## gallium sesquioxide in P-3m1
PBE results
remark: without LO-TO splitting
ω_max(Γ): 517 cm⁻¹
measured: Ga2O3 (β, C2/m): highest zone-centre phonon 772 cm⁻¹ (298 K, Ag(10), highest Raman-active mode)

## Hg₃Sb in Pmm2, fixed Ag₃Sb cell
PBEsol results
remark: without LO-TO splitting
ω_max(Γ): 177 cm⁻¹

## Mo₃Ta in Pm-3m
EAM (force field) results
remark: without LO-TO splitting
ω_max(Γ): 200 cm⁻¹

## ordered Sn₀.₁₂₅Ge₀.₁₂₅Si₀.₇₅ in P-42m, under an applied pressure of 2 GPa
r²SCAN results
remark: without LO-TO splitting
ω_max(Γ): 488 cm⁻¹

## Ru₃CoSi₈ in Pm-3m
PET-OMat-S (machine-learned potential) results
remark: without LO-TO splitting
ω_max(Γ): 347 cm⁻¹

## LiZrNbAg in Pmm2
PBE results
remark: without LO-TO splitting
ω_max(Γ): 432 cm⁻¹

## Si₂CGe in I-42d, +2% biaxial strain parallel to (001), zero out-of-plane strain
r²SCAN results
remark: without LO-TO splitting
ω_max(Γ): 669 cm⁻¹

## Ge3SiO8 in Cmmm
PBE results
remark: without LO-TO splitting
ω_max(Γ): 816 cm⁻¹

## magnesite (magnesium carbonate)
LDA results
remark: doubtful; without LO-TO splitting
ω_max(Γ): 1489 cm⁻¹
measured: highest zone-centre phonon 1446 cm⁻¹ (single crystal, Raman)

## Ti₂CO₂ in I-4m2, under uniaxial strain of +3% in the [100] direction
PBEsol results
remark: without LO-TO splitting
ω_max(Γ): 709 cm⁻¹

## hcp elemental cadmium
PBEsol results
remark: without LO-TO splitting
ω_max(Γ): 118 cm⁻¹

## ordered Hg₀.₅Zn₀.₅S₀.₅Te₀.₅ in P3m1, under an applied pressure of 3 GPa
SevenNet-0 (machine-learned potential) results
remark: without LO-TO splitting
ω_max(Γ): 269 cm⁻¹

## TaHfC2 in P-6m2
PET-OMat-S (machine-learned potential) results
remark: without LO-TO splitting
ω_max(Γ): 648 cm⁻¹

## OsVLi₂O₆ in R3
MACE-MPA-0 (machine-learned potential) results
remark: without LO-TO splitting
ω_max(Γ): 585 cm⁻¹

## delafossite silver aluminium oxide in R-3m, under uniaxial strain of -2.4% in the [0001] direction
PBEsol results
remark: without LO-TO splitting
ω_max(Γ): 732 cm⁻¹
measured: unstrained AgAlO2 (3-layer polytype, R-3m): highest zone-centre phonon 711 cm⁻¹ (powder, Raman)

## SnRuPb₂O₆ in P4/mmm
SevenNet-0 (machine-learned potential) results
remark: without LO-TO splitting
ω_max(Γ): 721 cm⁻¹

## sodium hexachloroniobate(V), atomically thin sheet, biaxial strain ε_∥ = +1.5%
PBEsol results
remark: without LO-TO splitting
ω_max(Γ): 408 cm⁻¹

## HgNb in Pmma
SevenNet-l3i5 (machine-learned potential) results
remark: doubtful: it relaxed to a cell whose proportions differ from the given one's by over 8%; without LO-TO splitting
ω_max(Γ): 186 cm⁻¹

## CuCo in R-3m
MACE-MPA-0 (machine-learned potential) results
remark: without LO-TO splitting
ω_max(Γ): 251 cm⁻¹

## dirubidium telluride in P6₃/mmc, under an applied pressure of 3 GPa
PET-MAD-S 1.6 (machine-learned potential) results
remark: without LO-TO splitting
ω_max(Γ): 132 cm⁻¹

## GeSnO4 in Cmmm, +1.5% uniaxial strain along [010]
rigid-ion Morse (force field) results
remark: without LO-TO splitting
ω_max(Γ): 902 cm⁻¹

## GaIn₂Sb₃ in I-4m2
PBE+D3(BJ) results
remark: without LO-TO splitting
ω_max(Γ): 187 cm⁻¹

## HfSSe in P3m1
optB88-vdW results
remark: without LO-TO splitting
ω_max(Γ): 291 cm⁻¹

## Ge₃C in P3m1
GFN1-xTB (tight binding) results
remark: without LO-TO splitting
ω_max(Γ): 500 cm⁻¹